AlB2-type scandium diboride / hybrid DFT (HSE06) / minimum optical phonon frequency ω<sub>min</sub> at the Γ point (imaginary modes negative) 425.1 cm⁻¹
CuAlSSe (space group Cc) / DFT-PBEsol / average ε<sub>∞</sub> 7.593 / orientationally averaged refractive index in the long-wavelength limit 2.756
SrMgCdN<sub>2</sub> (space group I4mm) / hybrid DFT (HSE06) / formation energy -0.1 eV per atom
Ca2LaTaO6 (space group R-3), at 10 GPa / DFT (r2SCAN) / computed VBM–CBM gap 4.3 eV
Cu<sub>2</sub>InScSe<sub>3</sub>S (space group P1) / DFT-PBEsol / minimum optical phonon frequency ω<sub>min</sub> at the Γ point (imaginary modes negative) 50.83 cm⁻¹
La<sub>2</sub>PdPt (space group Amm2) / DFT-PBEsol / computed VBM–CBM gap 0.0 eV
Ta2NbWRu2 (space group Cmmm), at 5 GPa / hybrid DFT (HSE06) / computed VBM–CBM gap 0.0 eV
Sn3Pb2Si3 (space group Amm2), at 1 GPa / DFT-PBEsol / mean atomic volume 29 Å^3/atom
GdFe<sub>2</sub>Si<sub>2</sub> (space group I4/mmm) / DFT (r2SCAN) / density of states N(E) averaged over approximately E<sub>F</sub> ± 0.2 eV 0.526 states/eV per atom / spin polarisation in the vicinity of the Fermi level -28.58 % / highest spin moment of any atom 6.826 μ_B
full-Heusler YPd<sub>2</sub>Sn, pressure: 5 GPa / HSEsol / density of states N(E) averaged over approximately E<sub>F</sub> ± 0.2 eV 0.393 states/eV per atom / avg. Fermi velocity v<sub>F</sub> 6.267 10⁵ m/s
Cu<sub>2</sub>Si (space group Fm-3m), lattice parameters set to Cu<sub>2</sub>Ge values / DFT (r2SCAN) / minimum optical phonon frequency ω<sub>min</sub> at the Γ point (imaginary modes negative) 134.2 cm⁻¹
Cs<sub>2</sub>NaAlBr<sub>6</sub> (space group Fm-3m) / MS0 / mean atomic volume 33 Å^3/atom
MgZnCdBeSe4 (space group I-4, tetragonal) / MACE-MPA-0 (machine-learned potential) / minimum optical phonon frequency ω<sub>min</sub> at the Γ point (imaginary modes negative) 64.16 cm⁻¹
Au<sub>2</sub>In<sub>2</sub>SnSb (space group R3m) / DFT-PBEsol / density of states N(E) averaged over approximately E<sub>F</sub> ± 0.2 eV 0.336 states/eV per atom
BaN2 (space group I4/mmm), on the lattice of SrN2 / hybrid DFT (HSE06) / density of states N(E) averaged over approximately E<sub>F</sub> ± 0.2 eV 0.368 states/eV per atom / avg. Fermi velocity v<sub>F</sub> 8.091 10⁵ m/s
V<sub>5</sub>Si (space group Cmmm) / optB86b-vdW / density of states N(E) averaged over approximately E<sub>F</sub> ± 0.2 eV 0.994 states/eV per atom
BeCdPb<sub>2</sub>P<sub>4</sub> (space group I-4) / PET-OMAD-S (machine-learned potential) / bulk elastic modulus 61 GPa
CH3Cl (space group Cmc21), at 1.5 GPa / PET-OMat-S+D3(BJ) (machine-learned potential) / minimum optical phonon frequency ω<sub>min</sub> at the Γ point (imaginary modes negative) 75.53 cm⁻¹
MoNi3 (space group Pm-3n) / hybrid DFT (HSE06) / minimum optical phonon frequency ω<sub>min</sub> at the Γ point (imaginary modes negative) 128.0 cm⁻¹
Ag<sub>2</sub>HgGeS<sub>2</sub>Te<sub>2</sub> (space group C2), -4.5% axial strain in the [010] direction / DFT (LDA) / strain energy 3.846 meV atom⁻¹ / tension-positive uniaxial stress -0.989 GPa
Y<sub>2</sub>S<sub>3</sub> (yttrium sulfide) (space group C2/m) / DFT (LDA) / mean atomic volume 24 Å^3/atom [lab value: Y2S3 (P21/m): volume = 23.57 Å³/atom (293 K, diffraction)]
ZrTe2S6 (space group C2/m) / optB88-vdW / computed smallest valence-to-conduction band gap at the same k-point 1.066 eV
ordered CdSe<sub>0.4</sub>Te<sub>0.6</sub> (space group I-4m2) / PET-OMAD-S (machine-learned potential) / mean atomic volume 32 Å^3/atom
AgAuS<sub>2</sub> (space group C2/m) / rVV10 / Debye temperature (elastic) 159.2 K